First-principles data

Task: estimate the r2SCAN meta-GGA result for Li$_2$SnSr in Fm$\bar{3}$m.
Answer: ΔE$_f$ -0.55 eV/atom

Q: What does r2SCAN meta-GGA give for LiO$_6$RbSb$_2$ in P$\bar{3}$1m?
A: The atomic volume is 16.0 Å^3/atom.

Q: What does r2SCAN meta-GGA give for Ag$_4$Al$_3$Li$_3$Pd$_2$ in I4/mmm?
A: The bulk modulus K is 92 GPa.

Task: estimate the r2SCAN fit to orders, mean field result for CrTiF5 in C2/c (transition: Curie).
Answer: mean-field Curie temperature from energy mapping 67 K

Task: estimate the an optimally tuned hybrid (PBE-based) result for Cl$_2$I$_4$PdTl$_2$ in Pc.
Answer: tuned fraction of short-range exact exchange 30.6 % and WF spread Ω for the orbital used to tune the hybrid 2.66 Å²

Q: What does r2SCAN+rVV10 give for Cs2RbInCl6 in P1?
A: The theoretical density is 3.28 g/cc and the E$_{coh}$ is 3.30 eV/atom.

Q: What does r2SCAN meta-GGA give for Au$_2$GaIn in P6$_3$/mmc?
A: The ΔE$_f$ is -0.17 eV/atom.

Q: What does r2SCAN meta-GGA give for TlCr5S8 in C2/m?
A: The theoretical density is 4.61 g/cc, the energy relative to competing phases is -7 meV/atom and the E$_{coh}$ is 4.10 eV/atom.

Task: estimate the DFT (PBE) result for FeNiSi in Pnma.
Answer: total magnetic moment per atom 0.57 μ_B/atom

Task: estimate the r2SCAN meta-GGA result for Cr$_9$K$_2$NiS$_{16}$ in P$\bar{1}$ (remark: the magnetic order is undecided).
Answer: maximum local moment m$_{max}$ 2.75 μ_B, magnetization 0.23 T and energy change from FM to the most stable non-FM ordering -13 meV per magnetic atom

Q: What does r2SCAN+rVV10 give for ReTaS$_2$I$_2$ in Imm2?
A: The theoretical density is 8.07 g/cc and the E$_{coh}$ is 4.87 eV/atom.

Task: estimate the DFT (PBE) result for KO in P-62m.
Answer: atomic volume 18.9 Å^3/atom
Measurements on KO (Cmce) find a volume of 19.10 Å³/atom (diffraction).

Task: estimate the r2SCAN+U result for AcCrO$_4$Sr in I4mm.
Answer: theoretical density 7.37 g/cc and energy relative to competing phases -4 meV/atom

Q: What does r2SCAN meta-GGA give for Li2CoMnS4 in I-4?
A: The calculated bandgap energy is 0.00 eV.

Q: What does r2SCAN meta-GGA give for Cu$_3$FeO$_4$ in Ibam?
A: The ΔE$_f$ is -0.92 eV/atom.

Q: What does DFT (PBE) give for F$_6$Fe$_2$Rb in Imma?
A: The total magnetic moment per atom is 0.00 μ_B/atom.

Q: What does an independent-particle absorption spectrum (r2SCAN+rVV10, shifted to HSE06's gap) give for Ba$_2$O$_6$ScV in Fm$\bar{3}$m (gap: HSE06, wavelength: 589, thickness: 500)?
A: The calculated blueshift of the optical absorption onset from the electronic band gap is 0.30 eV, the polarization-dependent absorption edge shift is 0.00 eV, the absorption coefficient at 589 nm is 0.00 per μm, the photovoltaic efficiency limit for an absorber thickness of 500 nm is 4.6 %, the 589 nm refractive index is 2.51 and the refractive-index anisotropy at 589 nm is 0.000.

Task: estimate the HSE06 hybrid DFT result for TiCo2Be in Fm-3m.
Answer: calculated min. direct gap 0.45 eV

Q: What does r2SCAN meta-GGA give for Ba$_3$Cu$_2$F$_4$S$_2$ in I4/mmm?
A: The ΔE$_f$ is -2.79 eV/atom.

Task: estimate the r2SCAN meta-GGA result for BePtSc$_2$ in Fm$\bar{3}$m.
Answer: atomic volume 17.0 Å^3/atom

Task: estimate the r2SCAN+U result for MgFeO2 in P-1.
Answer: atomic volume 9.8 Å^3/atom

Task: estimate the HSE06 hybrid DFT result for Ba$_2$LaNbO$_6$ in I4/m.
Answer: calculated min. direct gap 4.68 eV

Q: What does r2SCAN+D4 give for AsPS2Br4 in P1?
A: The total magnetic moment per atom is 0.00 μ_B/atom.

Task: estimate the r2SCAN+U result for AsCs$_2$FeO$_5$ in Ama2.
Answer: ΔE$_f$ -1.83 eV/atom

Task: estimate the HSE06 hybrid DFT result for SiC (silicon carbide) in Pbca.
Answer: calculated min. direct gap 3.93 eV
Experimentally, SiC (3C, F-43m) has a smallest direct gap of 5.8 eV (X5v-X1c critical point transition, assigned with band calculation, reflectivity).

Task: estimate the DFT (PBE) result for Fe$_5$Ga$_2$V in I4$_1$/amd.
Answer: total magnetic moment per atom 0.42 μ_B/atom

Task: estimate the r2SCAN+rVV10 result for Al$_3$F$_{13}$K$_2$Tl$_2$ in P2$_1$/m.
Answer: ΔE$_f$ -3.38 eV/atom

Task: estimate the HSEsol result for BiCaK in F$\bar{4}$3m.
Answer: calculated min. direct gap 1.54 eV and theoretical density 4.00 g/cc

Q: What does HSE06 hybrid DFT give for GeF$_2$ (germanium difluoride) in I$\bar{4}$?
A: The calculated min. direct gap is 4.43 eV.

Q: What does DFT (PBE) give for Cl$_8$MnP in I$\bar{4}$?
A: The ΔE$_f$ is -0.80 eV/atom.

Task: estimate the r2SCAN+rVV10 result for Br$_4$CaPb in C2/m.
Answer: exfoliation energy per unit area 10.1 meV/Å^2, monolayer ionization potential 7.20 eV, 2D magnetization M$_{2D}$ of a freestanding layer 0 μB per nm², calculated difference between the minimum direct gap and the fundamental band gap of the freestanding monolayer 0.28 eV and calculated E$_g$(monolayer) − E$_g$(bulk) 0.31 eV

Q: What does a study of an altermagnet's splitting in HSE06 (with r2SCAN+rVV10's k-mesh correction) give for CsLiMn$_2$Sb$_2$ in I4mm (remark: from a coarse k-mesh)?
A: The mean altermagnetic spin-splitting energy calculated with the HSE06 hybrid functional is 0.115 eV.